DFT results

PET-MAD-S 1.6 (machine-learned potential) predicts that a substitutional As impurity at the Te site (As$_{\mathrm{Te}}$) (site 4 of 4) in ordered CdS$_{0.2}$Te$_{0.8}$ (Cm, no. 8) (1 in 12) has a substitutional energy of 1.2 eV.
DFT-HSE06 gives a substitutional Pt impurity at the Ti site (Pt$_{\mathrm{Ti}}$) (8-fold site) in titanium germanide (Ti$_5$Ge$_3$) (P6$_3$/mcm, no. 193) (1 in 20) a substitutional energy of 0.9 eV.
HSE06+D3 predicts that an atomically thin sheet of Bi$_2$Se$_2$Te (R3m, no. 160) (2 layers) has a cleaving energy of 0.3 J m⁻².
PBEsol+U predicts that a substitutional Cd impurity at the Na site (Cd$_{\mathrm{Na}}$) in UBa$_2$Na$_2$O$_2$S$_4$ (P$\bar{1}$, no. 2) (25% Cd) (remark: doubtful) has a theoretical largest gap near E$_F$ of 1.730 eV.
HISS gives a (010)-oriented Sr$_2$SiO$_4$ surface (Fddd, no. 70) (10.2 Å film) an EA of 1.8 eV.
vdW-DF-C09 predicts that the (11-20) surface of In2CoNiSb2 (R3m) (8.7 Å film) (remark: doubtful: it includes the strain energy of another functional's geometry) has a surface energy per unit area of 1.1 J m⁻².
DFT-r2SCAN predicts that a (110)-cut slab of Ti-W-Ir compound Ti$_3$WIr$_2$ (about 9 Å thick ({110} on the underlying cubic axes)) has a vacuum work function of 4.5 eV.
vdW-DF-C09 gives the (11-20) surface of MnFe2Co (P-6m2) (7.3 Å film) (remark: doubtful) a vacuum work function of 3.9 eV.
DFT-PBEsol predicts that double perovskite WCoCa$_2$O$_6$ has a largest atomic spin magnetic moment of 2.518 μB.
DFT-r2SCAN predicts that a substitutional La impurity at the Ca site (La$_{\mathrm{Ca}}$) in ordered CaRh$_2$In$_{0.5}$Ga$_{1.5}$ (C222, no. 21) (1 in 6) has a substitutional energy of -0.7 eV.
DFT-PBEsol gives a (010)-oriented ordered Mg$_{0.5}$Cd$_{0.5}$S surface (Pmc2$_1$, no. 26) (14.1 Å film) a surface energy per unit area of 0.4 J m⁻².
AM05 gives tantalum oxide (Ta$_2$O$_5$) (C2/m, no. 12) (remark: doubtful: it relaxed to a cell whose proportions differ from the given one's by over 8%) a V/N of 17 Å^3/atom. In experiments on Ta2O5 (Pmmm), the volume is 12.73 Å³/atom (diffraction).
HSE06+D3 gives ordered Bi$_2$Te$_{2.25}$S$_{0.75}$ (Pm, no. 6) a Bi$_2$S$_3$–Bi$_2$Te$_3$ mixing energy (Pnma endmembers as reference) of 20.56 meV per atom.
DFT-r2SCAN gives ordered Hf$_{0.5}$Zr$_{0.5}$Ta$_{0.5}$Nb$_{0.5}$Sn (C2, no. 5) a crystal density of 10.28 g/cm3, a mean NN distance of 2.893 Å, a mean interatomic distance between niobium and its 8 nearest neighbouring atoms of 2.904 Å and a mean interatomic distance between tantalum and its 8 nearest neighbouring atoms of 2.897 Å.
PET-OMat-S (machine-learned potential) gives the Ca-Co-Sn compound CaCo$_4$Sn$_6$ (I$\bar{4}$2m, no. 121) an E$_{form}$ of -0.2 eV/atom.
DFT-PBEsol gives beryllium cadmium telluride (BeCd$_3$Te$_4$) (I$\bar{4}$2m, no. 121) a shear modulus (VRH average) of 18.23 GPa, a modulus of elasticity (Hill average) of 48.27 GPa, a C$_{11}$ of 61.85 GPa, a C$_{12}$ of 37.89 GPa, a C$_{13}$ of 37.82 GPa and a C$_{33}$ of 60.33 GPa.